Relaxed structures from a DFT study of Ru on Zn's site in ZnO (P63mc)

They can include metastable forms and reference structures, such as a clean host or a free molecule. Learned potentials proposed many of the starting structures, and made any amorphous part.

A periodic cell (O36RuZn35, charge +2), relaxed in r2SCAN with forces of up to 0.17 eV/Å left:
72
Lattice="9.7064 0 0 4.8532 8.406 0 0 0 10.4233" pbc="T T T"
Zn 3.322 1.923 0.02
Zn 6.407 1.921 0.014
Zn 8.034 4.74 0.013
Zn 11.405 4.73 0.012
Zn 6.496 7.4 0.008
Zn 12.944 7.402 0.014
O 9.711 1.877 1.797
O 4.857 4.681 1.938
O 9.711 7.483 1.948
O 3.234 1.881 1.964
O 6.481 1.881 1.961
O 8.098 4.677 1.958
O 11.324 4.673 1.957
O 6.474 7.487 1.954
O 12.95 7.487 1.96
Zn 1.65 0.925 2.611
Zn 4.857 0.934 2.606
Zn 8.062 0.927 2.615
Zn 3.249 3.755 2.609
Zn 6.463 3.756 2.605
Zn 9.709 3.776 2.613
Zn 4.858 6.535 2.604
Zn 11.319 6.549 2.604
Zn 8.1 6.553 2.607
O 4.872 0.948 4.569
O 1.614 0.963 4.568
O 8.128 0.964 4.571
O 9.726 3.727 4.571
O 3.256 3.752 4.571
O 6.492 3.753 4.567
O 4.875 6.555 4.567
O 8.11 6.555 4.57
O 11.344 6.552 4.569
Zn 3.262 1.887 5.183
Zn 6.483 1.891 5.182
Zn 4.877 4.687 5.194
Zn 8.105 4.69 5.183
Zn 11.353 4.688 5.186
Zn 6.493 7.483 5.183
Zn 9.731 7.488 5.192
Zn 12.965 7.481 5.181
Zn 9.729 1.885 5.252
O 3.24 1.881 7.169
O 6.473 1.883 7.168
O 4.858 4.68 7.17
O 8.091 4.681 7.17
O 11.331 4.68 7.171
O 6.473 7.48 7.17
O 9.713 7.485 7.168
O 12.948 7.476 7.167
O 9.711 1.879 7.291
Zn 1.666 0.918 7.721
Zn 8.049 0.918 7.704
Zn 9.71 3.796 7.721
Zn 4.856 0.941 7.766
Zn 3.245 3.749 7.773
Zn 6.469 3.75 7.773
Zn 4.856 6.538 7.772
Zn 11.323 6.55 7.765
Zn 8.097 6.551 7.762
O 8.112 6.559 9.749
O 4.862 0.947 9.758
O 1.617 0.965 9.799
O 8.098 0.95 9.79
O 3.242 3.748 9.761
O 6.498 3.747 9.76
O 9.722 3.729 9.796
O 4.865 6.568 9.761
O 11.331 6.551 9.755
Ru 9.704 1.872 10.243
Zn 4.872 4.687 10.394
Zn 9.723 7.489 10.408

A periodic cell (O36RuZn35, charge +2), relaxed in r2SCAN with forces of up to 0.11 eV/Å left:
72
Lattice="9.7064 0 0 4.8532 8.406 0 0 0 10.4233" pbc="T T T"
Zn 3.282 1.908 0.023
Zn 6.378 1.9 0.02
Zn 8.023 4.732 0.025
Zn 11.379 4.714 0.032
Zn 6.47 7.413 0.024
Zn 12.917 7.391 0.017
Zn 9.694 7.479 0.021
O 9.699 1.864 1.869
O 3.235 1.865 1.975
O 6.485 1.865 1.968
O 4.861 4.669 1.961
O 8.096 4.666 1.972
O 11.328 4.656 1.983
O 6.476 7.478 1.975
O 9.714 7.469 1.984
O 12.952 7.472 1.968
Zn 1.662 0.908 2.635
Zn 4.859 0.927 2.622
Zn 3.258 3.733 2.623
Zn 6.466 3.739 2.621
Zn 9.705 3.788 2.649
Zn 4.864 6.525 2.621
Zn 8.097 6.54 2.625
Zn 11.326 6.532 2.622
Zn 8.031 0.893 2.656
O 1.604 0.945 4.585
O 4.854 0.939 4.586
O 8.104 0.946 4.601
O 3.244 3.736 4.585
O 6.478 3.737 4.584
O 9.712 3.73 4.598
O 4.858 6.542 4.585
O 8.086 6.54 4.589
O 11.329 6.545 4.584
Zn 3.24 1.875 5.208
Zn 6.462 1.878 5.209
Zn 9.717 1.877 5.245
Zn 4.862 4.674 5.209
Zn 8.083 4.677 5.212
Zn 11.348 4.681 5.199
Zn 6.471 7.471 5.213
Zn 9.708 7.476 5.203
Zn 12.949 7.463 5.207
O 3.223 1.873 7.194
O 6.454 1.873 7.197
O 4.851 4.672 7.187
O 8.079 4.674 7.2
O 11.325 4.671 7.186
O 6.46 7.48 7.201
O 9.7 7.472 7.179
O 12.935 7.465 7.194
O 9.696 1.874 7.26
Zn 8.048 0.915 7.71
Zn 9.705 3.777 7.732
Zn 1.635 0.925 7.759
Zn 4.836 0.925 7.785
Zn 3.24 3.743 7.798
Zn 6.457 3.74 7.805
Zn 4.846 6.528 7.802
Zn 8.086 6.547 7.787
Zn 11.306 6.538 7.786
O 4.831 0.932 9.779
O 8.092 0.946 9.804
O 1.571 0.97 9.828
O 3.223 3.741 9.786
O 6.48 3.734 9.792
O 9.707 3.702 9.811
O 11.299 6.539 9.78
O 4.845 6.556 9.788
O 8.086 6.555 9.777
Ru 9.662 1.87 10.349
Zn 4.851 4.675 10.416

A periodic cell (O36RuZn35, charge +1, atomic moments summing to 0.9 μB), relaxed in r2SCAN:
72
Lattice="9.7064 0 0 4.8532 8.406 0 0 0 10.4233" pbc="T T T"
Zn 3.246 1.827 0.016
Zn 6.483 1.849 0.019
Zn 11.38 4.745 0.045
Zn 6.446 7.381 0.047
Zn 12.986 7.42 0.044
Zn 8.001 4.747 0.055
O 9.721 1.929 1.783
O 3.226 1.853 1.98
O 6.492 1.855 1.982
O 4.844 4.647 1.957
O 8.071 4.683 2.01
O 11.33 4.689 2.001
O 6.451 7.472 2.004
O 9.709 7.476 1.963
O 12.965 7.486 2.001
Zn 1.588 0.944 2.584
Zn 4.858 0.93 2.612
Zn 8.134 0.958 2.585
Zn 3.232 3.721 2.616
Zn 6.451 3.723 2.618
Zn 9.704 3.763 2.61
Zn 4.849 6.497 2.624
Zn 8.092 6.564 2.62
Zn 11.326 6.569 2.619
O 4.867 0.94 4.584
O 1.588 0.957 4.57
O 8.143 0.966 4.572
O 3.242 3.729 4.584
O 6.471 3.736 4.585
O 9.715 3.729 4.589
O 4.86 6.52 4.588
O 8.101 6.557 4.586
O 11.339 6.559 4.587
Zn 3.239 1.862 5.196
Zn 6.493 1.871 5.193
Zn 4.855 4.66 5.229
Zn 8.083 4.686 5.185
Zn 11.347 4.689 5.19
Zn 6.471 7.478 5.185
Zn 9.72 7.481 5.219
Zn 12.968 7.489 5.188
Zn 9.725 1.893 5.303
O 3.232 1.853 7.181
O 6.482 1.859 7.181
O 4.837 4.642 7.205
O 8.053 4.686 7.165
O 11.336 4.687 7.172
O 6.453 7.452 7.162
O 9.708 7.47 7.196
O 12.957 7.468 7.17
O 9.717 1.905 7.355
Zn 1.657 0.88 7.789
Zn 4.857 0.933 7.804
Zn 8.061 0.901 7.791
Zn 3.213 3.717 7.816
Zn 6.462 3.725 7.812
Zn 9.69 3.848 7.766
Zn 4.848 6.511 7.81
Zn 8.079 6.547 7.805
Zn 11.334 6.55 7.806
O 1.623 0.821 9.8
O 4.871 0.941 9.788
O 8.143 0.885 9.808
O 3.189 3.689 9.8
O 6.487 3.704 9.795
O 9.676 3.961 9.791
O 4.851 6.476 9.789
O 8.085 6.567 9.782
O 11.355 6.575 9.788
Ru 9.75 2.007 10.164
Zn 4.837 4.604 10.408
Zn 9.713 7.472 10.413

A periodic cell (O70RuZn69, charge +1, atomic moments summing to 0.9 μB), relaxed in r2SCAN:
140
Lattice="9.7064 5.604 -5.2116 3.2355 11.208 5.2116 11.3242 -2.802 5.2116" pbc="T T T"
O 9.708 7.52 -3.441
O 8.097 4.664 -3.223
O 11.31 4.66 -3.215
Zn 8.114 6.542 -2.65
Zn 6.469 3.735 -2.596
Zn 9.701 3.712 -2.579
Zn 11.295 6.538 -2.647
O 8.104 6.545 -0.679
O 11.306 6.546 -0.674
O 9.702 9.324 -0.656
O 1.613 0.806 -0.613
O 6.461 3.733 -0.622
O 9.702 3.739 -0.61
O 12.948 3.744 -0.614
O 16.212 3.73 -0.631
O 14.559 6.528 -0.627
O 12.944 9.325 -0.616
O 11.318 12.118 -0.612
Zn 3.236 1.849 0.008
Zn 6.461 1.867 0.007
Zn 9.687 1.874 0.008
Zn 12.95 1.88 0.008
Zn 4.843 4.658 0.007
Zn 8.078 4.68 -0.005
Zn 11.323 4.683 -0.003
Zn 14.582 4.66 -0.002
Zn 17.809 4.659 0.016
Zn 6.476 7.455 -0.006
Zn 9.704 7.47 0.012
Zn 12.936 7.455 -0.002
Zn 16.168 7.46 0.016
Zn 11.323 10.247 0.012
Zn 14.563 10.246 0.027
Zn 8.093 10.267 0.002
Zn 12.946 13.016 0.026
O 4.843 -0.935 1.979
O 3.214 1.864 1.971
O 6.456 1.864 1.985
O 9.671 1.894 1.989
O 12.959 1.891 1.989
O 16.181 1.865 1.981
O 1.622 4.673 1.998
O 4.844 4.655 1.978
O 8.068 4.679 1.969
O 11.321 4.679 1.975
O 14.578 4.675 1.974
O 17.81 4.668 1.977
O 6.463 7.456 1.968
O 9.699 7.47 1.978
O 12.938 7.477 1.979
O 16.18 7.481 1.994
O 19.391 7.486 2.005
O 8.085 10.268 1.98
O 11.326 10.262 1.991
O 14.557 10.269 2.006
O 17.78 10.28 2.004
O 9.71 13.077 1.986
O 12.945 13.059 2.004
O 16.163 13.074 2.002
Zn 4.838 0.932 2.607
Zn 8.067 0.938 2.617
Zn 14.566 0.94 2.611
Zn 11.313 1.051 2.579
Zn 3.238 3.726 2.625
Zn 6.464 3.732 2.615
Zn 16.185 3.732 2.606
Zn 9.689 3.77 2.608
Zn 12.951 3.768 2.602
Zn 4.854 6.519 2.617
Zn 8.079 6.537 2.611
Zn 11.323 6.546 2.609
Zn 14.557 6.542 2.602
Zn 17.781 6.531 2.628
Zn 21.02 6.563 2.589
Zn 6.475 9.316 2.606
Zn 9.705 9.337 2.613
Zn 12.943 9.337 2.642
Zn 16.17 9.343 2.65
Zn 19.405 9.361 2.627
Zn 8.101 12.135 2.606
Zn 11.318 12.13 2.618
Zn 17.79 12.152 2.62
Zn 16.176 14.942 2.623
Zn 14.56 12.127 2.652
O 9.756 -1.941 4.603
O 8.096 0.917 4.599
O 14.526 0.914 4.594
O 11.287 1.152 4.603
O 6.475 3.72 4.594
O 16.178 3.72 4.581
O 9.686 3.793 4.584
O 12.95 3.776 4.578
O 4.861 6.508 4.594
O 8.088 6.547 4.587
O 14.564 6.543 4.58
O 17.794 6.529 4.597
O 11.33 6.555 4.586
O 3.237 9.279 4.589
O 6.484 9.309 4.583
O 9.712 9.346 4.591
O 19.408 9.339 4.602
O 12.968 9.359 4.639
O 16.16 9.353 4.645
O 8.071 12.137 4.586
O 11.313 12.141 4.596
O 14.557 12.133 4.646
O 17.798 12.147 4.599
O 21.035 12.132 4.582
Ru 11.356 -0.808 4.944
Zn 8.06 4.697 5.236
Zn 11.323 4.691 5.214
Zn 14.582 4.684 5.213
Zn 6.469 7.446 5.233
Zn 9.705 7.475 5.21
Zn 12.951 7.471 5.21
Zn 16.179 7.464 5.215
Zn 8.086 10.264 5.21
Zn 11.323 10.277 5.221
Zn 17.801 10.283 5.226
Zn 21.033 10.261 5.222
Zn 22.666 12.984 5.242
Zn 19.423 13.069 5.217
Zn 9.605 1.973 5.264
Zn 12.999 1.955 5.258
Zn 4.856 10.149 5.251
Zn 14.566 10.287 5.316
O 11.323 4.663 7.193
O 14.563 4.652 7.19
O 16.172 7.443 7.193
O 9.704 7.47 7.192
O 12.949 7.455 7.195
O 11.327 10.275 7.21
O 17.799 10.276 7.211
O 14.572 10.31 7.387
Zn 12.943 3.745 7.839
Zn 11.317 6.529 7.813
Zn 14.559 6.51 7.826
Zn 9.694 9.338 7.81
Zn 12.908 9.304 7.795
Zn 16.23 9.286 7.795

A periodic cell (O70RuZn69, charge +1, atomic moments summing to 0.9 μB), relaxed in r2SCAN with forces of up to 0.11 eV/Å left:
140
Lattice="9.7064 5.604 -5.2116 3.2355 11.208 5.2116 11.3242 -2.802 5.2116" pbc="T T T"
O 9.745 7.456 -3.439
O 11.326 4.641 -3.202
O 8.1 4.676 -3.23
Zn 8.105 6.554 -2.65
Zn 6.475 3.742 -2.603
Zn 9.7 3.718 -2.582
Zn 11.34 6.515 -2.627
O 8.102 6.545 -0.678
O 11.312 6.54 -0.657
O 9.703 9.32 -0.673
O 1.768 0.779 -0.609
O 6.46 3.742 -0.629
O 9.702 3.737 -0.611
O 12.942 3.734 -0.609
O 16.176 3.742 -0.634
O 14.537 6.543 -0.616
O 12.935 9.348 -0.622
O 11.318 12.136 -0.628
Zn 3.324 1.861 0.03
Zn 6.491 1.878 0
Zn 9.7 1.872 0.007
Zn 12.955 1.871 0.015
Zn 4.836 4.662 0.005
Zn 8.079 4.683 -0.008
Zn 11.323 4.678 0.003
Zn 14.557 4.678 0.005
Zn 17.742 4.712 0.023
Zn 6.476 7.455 -0.008
Zn 9.706 7.469 0.004
Zn 12.918 7.485 0.005
Zn 16.13 7.498 0.025
Zn 8.099 10.264 -0.003
Zn 11.307 10.267 -0.007
Zn 14.544 10.28 0.028
Zn 12.938 13.043 0.018
O 4.849 -0.934 1.981
O 3.241 1.867 1.989
O 6.459 1.877 1.978
O 9.675 1.883 1.984
O 12.95 1.877 2
O 16.181 1.871 1.979
O 1.607 4.656 1.972
O 4.841 4.666 1.977
O 8.072 4.673 1.967
O 11.319 4.674 1.981
O 14.566 4.675 1.982
O 17.796 4.678 1.985
O 6.47 7.451 1.966
O 9.703 7.467 1.974
O 12.934 7.482 1.985
O 16.165 7.485 2.002
O 19.393 7.472 2.005
O 8.097 10.265 1.974
O 11.329 10.265 1.976
O 14.556 10.274 2.007
O 17.787 10.268 2.002
O 9.721 13.085 1.975
O 12.953 13.063 1.996
O 16.178 13.062 2.004
Zn 4.86 0.931 2.62
Zn 8.065 0.947 2.62
Zn 14.571 0.937 2.61
Zn 11.306 1.014 2.587
Zn 3.231 3.738 2.615
Zn 6.459 3.743 2.616
Zn 16.179 3.735 2.613
Zn 9.689 3.755 2.605
Zn 12.945 3.755 2.606
Zn 4.852 6.529 2.613
Zn 8.085 6.532 2.608
Zn 11.324 6.541 2.611
Zn 14.549 6.541 2.612
Zn 17.773 6.543 2.63
Zn 21.017 6.521 2.564
Zn 6.492 9.309 2.606
Zn 9.714 9.335 2.609
Zn 12.942 9.342 2.642
Zn 16.17 9.348 2.65
Zn 19.41 9.345 2.627
Zn 8.118 12.132 2.6
Zn 11.327 12.133 2.603
Zn 17.802 12.136 2.625
Zn 16.192 14.929 2.628
Zn 14.565 12.134 2.651
O 9.691 -1.821 4.605
O 14.522 0.911 4.593
O 8.04 0.956 4.594
O 11.21 1.027 4.603
O 12.934 3.737 4.585
O 16.173 3.725 4.587
O 6.457 3.751 4.594
O 9.683 3.773 4.583
O 4.856 6.535 4.591
O 8.096 6.538 4.584
O 11.333 6.542 4.59
O 14.556 6.53 4.59
O 17.796 6.531 4.6
O 3.234 9.324 4.6
O 6.512 9.293 4.582
O 9.726 9.335 4.587
O 16.169 9.342 4.643
O 19.423 9.34 4.601
O 12.972 9.353 4.637
O 8.127 12.125 4.577
O 11.33 12.141 4.582
O 14.566 12.124 4.645
O 17.804 12.141 4.602
O 21.046 12.164 4.58
Ru 11.443 -0.94 4.948
Zn 12.933 1.891 5.219
Zn 8.064 4.688 5.234
Zn 11.316 4.674 5.211
Zn 14.562 4.665 5.217
Zn 6.482 7.437 5.237
Zn 9.709 7.468 5.209
Zn 12.947 7.468 5.218
Zn 16.174 7.452 5.218
Zn 8.105 10.262 5.213
Zn 11.329 10.282 5.212
Zn 17.809 10.274 5.221
Zn 21.037 10.29 5.21
Zn 19.421 13.084 5.215
Zn 22.661 13.06 5.232
Zn 9.59 1.945 5.258
Zn 4.889 10.129 5.266
Zn 14.575 10.275 5.319
O 11.32 4.662 7.191
O 14.555 4.655 7.194
O 16.184 7.426 7.197
O 9.706 7.467 7.191
O 12.95 7.466 7.206
O 11.316 10.288 7.199
O 17.823 10.277 7.202
O 14.595 10.275 7.386
Zn 12.937 3.724 7.816
Zn 11.322 6.527 7.808
Zn 14.56 6.512 7.833
Zn 9.698 9.335 7.806
Zn 12.901 9.323 7.793
Zn 16.268 9.273 7.794

A periodic cell (O36RuZn35, charge +3, atomic moments summing to 0.9 μB), relaxed in r2SCAN with forces of up to 0.16 eV/Å left:
72
Lattice="9.7064 0 0 4.8532 8.406 0 0 0 10.4233" pbc="T T T"
Zn 9.701 7.453 0.036
Zn 3.337 1.919 0.082
Zn 6.341 1.922 0.083
Zn 8.017 4.707 0.067
Zn 11.399 4.692 0.073
Zn 6.493 7.336 0.067
Zn 12.911 7.319 0.072
O 9.687 1.839 1.682
O 6.467 1.849 2.014
O 3.21 1.852 2.013
O 8.079 4.644 1.998
O 11.302 4.635 2.006
O 4.84 4.651 1.954
O 6.455 7.463 1.995
O 9.697 7.453 1.99
O 12.93 7.46 2.001
Zn 1.628 0.894 2.639
Zn 4.832 0.895 2.648
Zn 3.24 3.733 2.648
Zn 6.438 3.734 2.646
Zn 9.683 3.728 2.624
Zn 4.84 6.494 2.635
Zn 8.09 6.524 2.642
Zn 11.293 6.514 2.645
Zn 8.036 0.888 2.655
O 1.575 0.931 4.606
O 4.844 0.912 4.606
O 8.11 0.933 4.617
O 3.236 3.725 4.605
O 6.461 3.731 4.603
O 9.696 3.671 4.594
O 4.848 6.514 4.592
O 8.092 6.522 4.601
O 11.309 6.519 4.603
Zn 3.239 1.864 5.202
Zn 6.445 1.872 5.202
Zn 4.848 4.657 5.249
Zn 8.08 4.658 5.207
Zn 11.323 4.651 5.201
Zn 6.467 7.431 5.197
Zn 12.937 7.427 5.195
Zn 9.703 7.457 5.244
Zn 9.7 1.851 5.296
O 3.231 1.86 7.198
O 6.438 1.862 7.2
O 8.073 4.639 7.202
O 11.316 4.643 7.194
O 4.838 4.652 7.227
O 6.457 7.428 7.195
O 12.924 7.424 7.193
O 9.693 7.456 7.221
O 9.685 1.817 7.513
Zn 1.687 0.86 7.682
Zn 7.981 0.857 7.662
Zn 9.699 3.782 7.742
Zn 4.832 0.909 7.814
Zn 3.226 3.724 7.813
Zn 6.447 3.725 7.815
Zn 4.836 6.509 7.813
Zn 8.083 6.509 7.799
Zn 11.295 6.507 7.804
O 4.841 0.914 9.807
O 9.72 3.626 9.846
O 3.225 3.722 9.802
O 6.489 3.722 9.804
O 8.098 6.515 9.79
O 11.302 6.504 9.798
O 4.85 6.566 9.802
O 8.075 0.939 9.871
O 1.595 0.985 9.857
Ru 9.666 1.773 10.159
Zn 4.856 4.673 10.416

A periodic cell (O36RuZn35, charge +3, atomic moments summing to 0.9 μB), relaxed in r2SCAN with forces of up to 0.13 eV/Å left:
72
Lattice="9.7064 0 0 4.8532 8.406 0 0 0 10.4233" pbc="T T T"
Zn 9.721 7.479 0.03
Zn 3.336 1.931 0.066
Zn 6.348 1.931 0.065
Zn 8.019 4.749 0.053
Zn 11.432 4.723 0.062
Zn 12.94 7.329 0.062
Zn 6.504 7.378 0.051
O 9.703 1.858 1.722
O 4.865 4.671 1.949
O 3.229 1.871 1.997
O 6.487 1.867 1.994
O 8.107 4.66 1.982
O 11.328 4.654 1.994
O 6.477 7.484 1.982
O 9.715 7.472 1.984
O 12.955 7.477 1.992
Zn 1.66 0.909 2.638
Zn 4.85 0.92 2.636
Zn 3.265 3.746 2.637
Zn 6.464 3.748 2.634
Zn 9.711 3.776 2.644
Zn 4.868 6.517 2.633
Zn 8.104 6.542 2.634
Zn 11.315 6.535 2.634
Zn 8.025 0.89 2.672
O 4.863 0.937 4.591
O 1.598 0.958 4.589
O 8.122 0.95 4.612
O 3.255 3.744 4.592
O 6.485 3.743 4.589
O 9.72 3.705 4.595
O 4.87 6.542 4.589
O 8.101 6.544 4.59
O 11.333 6.545 4.589
Zn 3.257 1.883 5.198
Zn 6.463 1.887 5.203
Zn 4.871 4.678 5.226
Zn 8.094 4.681 5.202
Zn 11.353 4.682 5.196
Zn 6.485 7.471 5.202
Zn 9.719 7.478 5.216
Zn 12.957 7.451 5.201
Zn 9.72 1.872 5.288
O 3.236 1.875 7.192
O 6.458 1.876 7.2
O 4.861 4.669 7.203
O 8.089 4.668 7.196
O 11.337 4.663 7.191
O 12.946 7.448 7.198
O 6.475 7.469 7.196
O 9.714 7.473 7.194
O 9.694 1.854 7.379
Zn 1.674 0.903 7.715
Zn 8.018 0.887 7.653
Zn 9.711 3.791 7.689
Zn 4.843 0.924 7.791
Zn 3.253 3.74 7.801
Zn 6.468 3.743 7.802
Zn 4.863 6.524 7.798
Zn 8.101 6.54 7.78
Zn 11.313 6.53 7.792
O 4.847 0.932 9.788
O 1.573 1.018 9.841
O 3.247 3.739 9.792
O 6.515 3.731 9.793
O 9.759 3.655 9.829
O 11.321 6.531 9.789
O 4.875 6.573 9.79
O 8.114 6.552 9.775
O 8.105 0.942 9.871
Ru 9.649 1.843 10.234
Zn 4.881 4.684 10.408

A periodic cell (O36RuZn35, charge +2), relaxed in HSE06:
72
Lattice="9.7064 0 0 4.8532 8.406 0 0 0 10.4233" pbc="T T T"
Zn 3.313 1.917 0.048
Zn 6.384 1.916 0.048
Zn 8.008 4.725 0.046
Zn 11.401 4.722 0.048
Zn 6.474 7.382 0.046
Zn 12.934 7.38 0.047
O 9.701 1.87 1.766
O 4.848 4.672 1.947
O 3.241 1.877 1.989
O 6.454 1.877 1.99
O 8.072 4.678 1.987
O 11.331 4.677 1.989
O 6.466 7.46 1.987
O 9.702 7.474 1.963
O 12.938 7.46 1.989
Zn 1.614 0.934 2.516
Zn 8.079 0.933 2.519
Zn 9.7 3.74 2.517
Zn 4.847 0.917 2.627
Zn 3.248 3.748 2.622
Zn 6.448 3.748 2.622
Zn 4.848 6.519 2.622
Zn 8.099 6.548 2.627
Zn 11.303 6.547 2.626
O 1.613 0.938 4.543
O 8.089 0.94 4.545
O 9.703 3.738 4.543
O 4.851 0.931 4.59
O 3.236 3.742 4.587
O 6.466 3.743 4.587
O 4.852 6.539 4.586
O 8.093 6.546 4.591
O 11.316 6.546 4.59
Zn 9.705 1.873 4.866
Zn 3.245 1.879 5.182
Zn 6.457 1.88 5.182
Zn 4.852 4.675 5.218
Zn 8.076 4.682 5.185
Zn 11.334 4.681 5.183
Zn 6.47 7.463 5.184
Zn 9.706 7.477 5.221
Zn 12.94 7.462 5.182
O 3.226 1.871 7.171
O 6.468 1.872 7.171
O 4.848 4.672 7.196
O 8.084 4.668 7.174
O 11.318 4.667 7.171
O 6.463 7.476 7.174
O 9.702 7.474 7.198
O 12.94 7.475 7.171
Zn 1.683 0.895 7.765
Zn 4.847 0.936 7.785
Zn 8.011 0.894 7.761
Zn 3.232 3.739 7.791
Zn 6.462 3.739 7.792
Zn 9.701 3.818 7.766
Zn 4.848 6.536 7.792
Zn 8.084 6.54 7.785
Zn 11.319 6.538 7.785
O 9.7 1.868 7.962
O 4.848 0.939 9.777
O 3.223 3.734 9.779
O 6.48 3.734 9.78
O 8.088 6.543 9.774
O 11.321 6.539 9.776
O 4.851 6.556 9.78
O 8.088 0.94 9.874
O 1.603 0.95 9.876
O 9.708 3.722 9.875
Ru 9.696 1.867 10.082
Zn 4.852 4.675 10.4
Zn 9.704 7.476 10.421

A periodic cell (O36RuZn35, charge +1, net moment 1 μB), relaxed in HSE06 with forces of up to 0.14 eV/Å left:
72
Lattice="9.7064 0 0 4.8532 8.406 0 0 0 10.4233" pbc="T T T"
Zn 3.273 1.844 0.021
Zn 6.451 1.892 0.024
Zn 11.329 4.73 0.025
Zn 12.954 7.44 0.027
Zn 7.971 4.729 0.051
Zn 6.452 7.35 0.051
O 9.731 1.892 1.788
O 3.244 1.862 1.984
O 6.469 1.872 1.986
O 4.829 4.657 1.956
O 8.052 4.68 2.008
O 11.323 4.688 1.986
O 6.455 7.442 2.009
O 9.701 7.473 1.962
O 12.944 7.472 1.989
Zn 1.609 0.925 2.511
Zn 8.116 0.953 2.504
Zn 9.692 3.746 2.514
Zn 4.859 0.922 2.612
Zn 3.221 3.73 2.606
Zn 6.434 3.737 2.617
Zn 4.834 6.506 2.618
Zn 8.098 6.549 2.624
Zn 11.313 6.557 2.614
O 1.616 0.936 4.547
O 8.11 0.951 4.542
O 9.704 3.744 4.549
O 4.863 0.933 4.584
O 3.226 3.734 4.58
O 6.457 3.739 4.587
O 4.846 6.529 4.588
O 8.099 6.55 4.59
O 11.325 6.556 4.585
Zn 9.722 1.884 4.918
Zn 3.249 1.87 5.187
Zn 6.475 1.874 5.189
Zn 4.84 4.665 5.222
Zn 8.07 4.682 5.18
Zn 11.332 4.69 5.185
Zn 6.467 7.459 5.179
Zn 9.71 7.479 5.223
Zn 12.947 7.479 5.189
O 3.241 1.859 7.168
O 6.489 1.868 7.172
O 4.828 4.658 7.197
O 8.059 4.678 7.156
O 11.32 4.691 7.166
O 6.456 7.454 7.155
O 9.702 7.474 7.198
O 12.95 7.495 7.171
Zn 1.703 0.865 7.81
Zn 4.866 0.939 7.801
Zn 8.057 0.919 7.815
Zn 3.207 3.724 7.805
Zn 6.455 3.737 7.804
Zn 9.687 3.864 7.808
Zn 4.843 6.527 7.804
Zn 8.078 6.54 7.802
Zn 11.332 6.557 7.801
O 9.75 1.906 7.906
O 1.693 0.783 9.838
O 4.875 0.939 9.782
O 3.165 3.698 9.789
O 6.436 3.732 9.784
O 9.62 3.908 9.834
O 4.83 6.505 9.784
O 8.085 6.545 9.776
O 11.335 6.566 9.781
O 8.105 0.937 9.858
Ru 9.789 1.934 10.073
Zn 4.796 4.635 10.405
Zn 9.698 7.473 10.409

A periodic cell (O36RuZn35, net moment 2 μB), relaxed in HSE06 with forces of up to 0.28 eV/Å left:
72
Lattice="9.7064 0 0 4.8532 8.406 0 0 0 10.4233" pbc="T T T"
Zn 3.273 1.849 0.014
Zn 8.008 4.695 0.036
Zn 11.322 4.687 0.016
Zn 6.476 7.377 0.023
O 3.244 1.867 1.99
O 6.482 1.877 1.981
O 9.744 1.897 1.995
O 4.841 4.671 1.973
O 8.076 4.675 2.008
O 11.322 4.689 1.993
O 6.467 7.468 1.998
O 9.707 7.478 1.969
O 12.945 7.49 1.979
Zn 1.636 0.93 2.619
Zn 4.869 0.934 2.596
Zn 8.109 0.955 2.587
Zn 3.225 3.739 2.603
Zn 6.453 3.741 2.612
Zn 9.707 3.761 2.623
Zn 4.841 6.538 2.6
Zn 8.096 6.547 2.61
Zn 11.326 6.558 2.603
O 1.625 0.938 4.6
O 4.865 0.938 4.573
O 8.111 0.954 4.577
O 3.235 3.745 4.58
O 6.465 3.748 4.583
O 9.711 3.741 4.604
O 4.853 6.54 4.575
O 8.1 6.547 4.582
O 11.327 6.549 4.58
Zn 3.254 1.877 5.199
Zn 6.481 1.877 5.197
Zn 9.72 1.877 5.242
Zn 4.849 4.679 5.217
Zn 8.084 4.68 5.203
Zn 11.332 4.686 5.213
Zn 6.473 7.463 5.199
Zn 9.714 7.484 5.216
Zn 12.947 7.487 5.196
O 3.253 1.863 7.175
O 6.472 1.869 7.167
O 9.733 1.866 7.247
O 4.838 4.66 7.192
O 8.069 4.666 7.177
O 11.321 4.67 7.191
O 6.468 7.431 7.169
O 9.708 7.468 7.19
O 12.945 7.462 7.166
Zn 1.663 0.884 7.777
Zn 4.866 0.931 7.822
Zn 8.077 0.92 7.806
Zn 3.223 3.721 7.816
Zn 6.459 3.726 7.812
Zn 9.689 3.766 7.799
Zn 4.843 6.527 7.815
Zn 8.092 6.528 7.819
Zn 11.331 6.54 7.819
O 1.802 0.755 9.745
O 8.025 0.895 9.746
O 4.88 0.932 9.795
O 3.206 3.713 9.797
O 6.439 3.733 9.792
O 9.635 3.904 9.785
O 4.84 6.514 9.795
O 8.105 6.523 9.79
O 11.337 6.534 9.794
Ru 9.923 1.949 10.329
Zn 6.496 1.865 10.421
Zn 4.82 4.652 10.418
Zn 9.716 7.469 10.408
Zn 12.947 7.487 10.418
